DFT results

## t-HfO2, at 6 GPa
DFT-LDA results
mean atomic volume: 10 Å^3/atom
lab value: HfO2 (P21/c) at ambient pressure: volume = 11.53 Å³/atom (diffraction)

## lithium formate monohydrate (LiCH3O3)
MACE-MPA-0+D3(BJ) (machine-learned potential) results
mean atomic volume: 10 Å^3/atom

## SnSi7 (Pmm2)
DFT (r2SCAN) results
mean atomic volume: 22 Å^3/atom

## PbCdS2O6 (Pm), +1% uniaxial strain along [001]
DFT (PBEsol) results
mean atomic volume: 14 Å^3/atom

## Y2TaAsO8 (Cm), -3% biaxial strain in the (100) plane
PET-OMAD-S (machine-learned potential) results
mean atomic volume: 12 Å^3/atom

## YScCo2Ga10 (Pmmm)
PET-OMat-S (machine-learned potential) results
mean atomic volume: 17 Å^3/atom

## Zr2TiGeO8 (Cm), -1.2% biaxial strain in the (010) plane
rigid-ion Morse (force field) results
remark: doubtful: it relaxed to a cell whose proportions differ from the given one's by over 8%
mean atomic volume: 13 Å^3/atom

## MgCdZnO3 (P3m1)
revPBE results
mean atomic volume: 14 Å^3/atom

## InGa5P3As3 (Pm), +3% uniaxial strain along [001]
DFT (PBEsol) results
mean atomic volume: 22 Å^3/atom

## In5PAs4 (I-4), -2% biaxial strain in the (001) plane
DFT (PBEsol) results
mean atomic volume: 27 Å^3/atom

## BaBi2HfO6 (R32)
DFT (PBEsol) results
mean atomic volume: 17 Å^3/atom

## Cs4PtPdF12 (R-3m)
PET-MAD-S 1.6 (machine-learned potential) results
mean atomic volume: 20 Å^3/atom